Calculated properties

HSE06 gives cubic ordered Zn0.25Cd0.75O (space group No. 215) a calculated energy gap of 1.01 eV. In experiments on Zn0.25Cd0.75O (alloy, Fm-3m), the optical gap is 2.8 eV.
HSE06 gives SiGe (space group R-3m) (+3% biaxial strain in the (11-20) plane) a calculated energy gap of 0.69 eV. When Si0.5Ge0.5 (alloy, amorphous) is measured, the optical gap is 1.45 eV (film, hydrogenated a-Si,Ge:H, about 50 at.% Ge, glow discharge, Tauc plot).
HSE06 predicts that tetragonal cesium palladium copper chloride (Cs2PdCuCl6) (space group No. 139) has a calculated energy gap of 0.00 eV.
r2SCAN predicts that trigonal B6Sb5P (space group No. 157) (+4.5% shear strain between [11-20] and [0001]) has a calculated energy gap of 0.86 eV.
PBEsol predicts that ZrTiTa2Mo6 (space group Amm2) has a calculated energy gap of 0.00 eV.
DSH gives tetragonal calcium tin nitride (CaSnN2) (space group No. 129) a calculated energy gap of 1.84 eV. In experiments on CaSnN2 (R-3m), the band gap is 2.3 eV (UV-vis diffuse reflectance).
HSE06 predicts that tetragonal palladium selenide (PdSe) (space group No. 131) (at 3 GPa) (remark: doubtful) has a calculated energy gap of 0.22 eV. Experiment gives PdSe (P42/m) at ambient pressure a band gap of 0.2 eV (thermal gap).
HSE06 gives tetragonal magnesium zinc oxide (MgZn2O3) (space group No. 139) (+1.6% biaxial strain in the (001) plane) a calculated energy gap of 3.28 eV. When MgZn2O3 (alloy, P63mc) is measured, the band gap is 3.99 eV (film, optical transmission).
HSE06 predicts that K2HgBr2Cl2 (space group C2/m) has a calculated energy gap of 3.28 eV.
AM05+SOC gives D03 Mn3Si (-2.4% uniaxial strain along [001]) (remark: doubtful) a calculated energy gap of 0.00 eV. When unstrained Mn3Si (Fm-3m) is measured, the band gap is 0 eV (a metal, no gap).
HSEsol+SOC predicts that cubic Cs3TeO4F (space group No. 215) (+3% biaxial strain in the (111) plane, other dimensions held) has a calculated energy gap of 4.90 eV.
PBEsol+DMFT gives cubic CuBC4N4 (space group No. 215) a calculated energy gap of 5.57 eV.
r2SCAN predicts that tetragonal Co-Ni-Ag compound CoNiAg (space group No. 107) has a calculated energy gap of 0.00 eV.
optB86b-vdW predicts that trigonal zirconium niobium molybdenum nitride (ZrNbMoN3) (space group No. 164) has a calculated energy gap of 0.00 eV.
PBEsol+SOC gives trigonal Sc-Au-Ga compound Sc2AuGa3 (space group No. 156) a calculated energy gap of 0.00 eV.
HISS+SOC predicts that monoclinic strontium zinc cadmium oxide (Sr2Zn3CdO6) (space group No. 5) (on the lattice of Ba2Zn3CdO6) has a calculated energy gap of 3.14 eV.
PBEsol predicts that beta-cristobalite SiO2 (space group No. 122) (+1% uniaxial strain along [100]) has a calculated energy gap of 5.75 eV. Experiment gives unstrained SiO2 (quartz, P3121) a band gap of 9.0 eV (approximate).
HSEsol+SOC gives TaW2 (space group Cmcm) a calculated energy gap of 0.00 eV.
HSE06 gives cubic AgBC4N4 (space group No. 215) (+0.75% uniaxial strain along [111]) a calculated energy gap of 5.98 eV.
TASK predicts that trigonal AlAsSiSe (space group No. 156) (-1% uniaxial strain along [11-20]) has a calculated energy gap of 1.89 eV.
PBEsol+D3 predicts that tetragonal B2AsSb (space group No. 115) has a calculated energy gap of 0.89 eV.
PBEsol gives tetragonal TiSiO4 (space group No. 82) a calculated energy gap of 4.17 eV.
TM predicts that PdAuNi2Sn8 (space group I4/mmm) has a calculated energy gap of 0.00 eV.
sX-LDA gives B4P2AsSb (space group P-4m2) a calculated energy gap of 1.04 eV.